Simulation summary

formula & space group & system & method & remark & result & experiment \\
\hline
normal spinel In$_2$MgO$_4$ & - & - & PBEsol & - & density 5.885 g/cm³; mean distance to the nearest neighbour 2.074 Å; lattice constant a 8.953 Å; mean distance from the Mg site to its 4 nearest neighbours 2.029 Å & a = 8.83 Å (H1_1 (spinel type), diffraction) \\
GeBiSbSe4 & I-4m2 & at 2 GPa & LDA & - & volume 25.5 Å³ per atom & - \\
GaBP$_2$ & R3m & +1% uniaxial strain along [0001] & PBEsol & - & volume 15.7 Å³ per atom & - \\
V$_2$Hf$_2$Si$_3$Ge & Pm & +0.8% biaxial strain in the (001) plane & SevenNet-0 (machine-learned potential) & - & volume 15.6 Å³ per atom & - \\
rutile RuO$_2$ & - & +0.5% uniaxial strain along [001] & PET-MAD-S 1.6 (machine-learned potential) & - & volume 10.4 Å³ per atom & unstrained RuO2 (P42/mnm): volume = 10.46 Å³/atom (diffraction) \\
Cd2TeSe & P4/mmm & - & rev-vdW-DF2 & - & density of states within about 0.2 eV of the Fermi level 0.337 states/eV per atom; mean Fermi velocity 4.625 10⁵ m/s; shear modulus (Hill average) 25.09 GPa; Young's modulus (Hill average) 65.58 GPa; elastic constant C11 88.49 GPa; elastic constant C12 49.62 GPa & - \\
In$_3$Na & Pm$\bar{3}$m & - & AM05 & - & longitudinal speed of sound in a polycrystal 2.822 km/s; transverse speed of sound in a polycrystal 1.451 km/s; elastic Debye temperature 165.3 K & - \\
AlGa$_2$InSb$_4$ & P1 & P1 order with 67% unlike pairs & MACE-MPA-0 (machine-learned potential) & - & formation energy -0.15 eV per atom & - \\
NbS$_2$ & - & nanosheet, +2% biaxial strain in its plane & r2SCAN & - & work function 6.28 eV & - \\
Hf2AgCd & P4mm & +3% biaxial strain in the (001) plane & PBEsol & - & mean Fermi velocity 5.234 10⁵ m/s; energy relative to the unstrained cell 9.959 meV/atom; mean in-plane stress, positive in tension 2.846 GPa & - \\
Ga2SeS & P3m1 & +2% uniaxial strain along [1-100] & PBE+D3(BJ) & - & electron effective mass 0.16 electron masses & - \\
W$_2$CdMgO$_8$ & P2 & on the lattice of MgZnW2O8 & PBE & - & mean distance to the nearest neighbour 1.880 Å; mean distance from the Cd site to its 6 nearest neighbours 2.216 Å & - \\
CuAl & P4/mmm & -0.75% uniaxial strain along [110] & PBEsol & - & volume 13.0 Å³ per atom & unstrained CuAl (C2/m): volume = 14.03 Å³/atom (diffraction) \\
W$_3$Nb$_2$ & Fmmm & -1.5% biaxial strain in the (001) plane & PBEsol & - & lattice constant a 3.142 Å; lattice constant b 4.435 Å; lattice constant c 23.02 Å; density 15.27 g/cm³; mean distance to the nearest neighbour 2.718 Å; shortest distance from W to its first shell of neighbours 2.718 Å & - \\
I6 Nb1 Ti1 & Fm$\bar{3}$m & at 1 GPa & PBEsol & - & volume 40.9 Å³ per atom & - \\
Pb2ZrTiO6 & I4mm & - & PBE & - & volume 13.9 Å³ per atom & - \\
CdCl2 & R-3m & +1% biaxial strain in the (0001) plane & PBE+D3(BJ) & without LO-TO splitting & highest zone-center phonon 220 cm⁻¹ & - \\
FeCoNi2 & Pmm2 & -3% biaxial strain in the (001) plane, other dimensions held & PBEsol & - & mean distance to the nearest neighbour 2.391 Å; shortest distance from Co to its first shell of neighbours 2.391 Å; longest distance from Co to its first shell of neighbours 2.433 Å & - \\
In2AlN3 & P3m1 & - & r2SCAN & without LO-TO splitting & highest zone-center phonon 788 cm⁻¹ & - \\
GaCu$_3$Ni$_3$Ta & Pmmm & at 8 GPa & PBEsol & - & computed band gap 0.00 eV & - \\
FeMn2CGa & P4/mmm & - & LDA & doubtful: it includes the strain energy of another functional's geometry & formation energy -0.13 eV per atom & - \\
GaIn$_2$P$_3$ & Imm2 & -1.6% uniaxial strain along [010] & PBEsol+D3 & - & volume 23.1 Å³ per atom & - \\
Al$_3$GaN$_4$ & P$\bar{4}$3m & - & WC & - & computed smallest direct gap 3.341 eV & Al0.75Ga0.25N (alloy, wurtzite, P63mc): band gap = 5.25 eV (film, 300 K, deep-UV photoluminescence) \\
Nb$_2$AsP & Imm2 & +1% uniaxial strain along [100] & MACE-MPA-0 (machine-learned potential) & - & volume 16.6 Å³ per atom & - \\
SnSi$_4$C$_5$ & Imm2 & +0.5% biaxial strain in the (001) plane & GFN1-xTB (tight binding) & doubtful & electron effective mass 0.45 electron masses & - \\
SiZrCN & P4/mmm & - & PBEsol & without LO-TO splitting & highest zone-center phonon 608 cm⁻¹ & - \\
YRu2P2 & I4/mmm & -2% uniaxial strain along [001] & PBE & - & volume 15.6 Å³ per atom & - \\
NbPt3S4Se4 & P2/m & - & r2SCAN & doubtful: it includes the strain energy of another functional's geometry & formation energy -0.50 eV per atom & - \\
SnTiCd$_2$O$_6$ & R3 & - & r2SCAN & - & electron effective mass 0.36 electron masses & - \\
AlGaInP$_3$ & Cm & +0.75% biaxial strain in the (100) plane & HSE06@PBE & - & computed band gap 2.19 eV & - \\
Mg2SiGeO6 & Cm & - & MACE-MPA-0+D3(BJ) (machine-learned potential) & - & formation energy -2.55 eV per atom & - \\
Si5Ge3Sn2 & R3m & - & PET-OMAD-S (machine-learned potential) & - & elastic constant C44 27.66 GPa; Poisson's ratio (Hill average) 0.307; Vickers hardness (empirical estimate) 4.486 GPa; longitudinal speed of sound in a polycrystal 5.000 km/s; transverse speed of sound in a polycrystal 2.640 km/s; elastic Debye temperature 308.1 K & - \\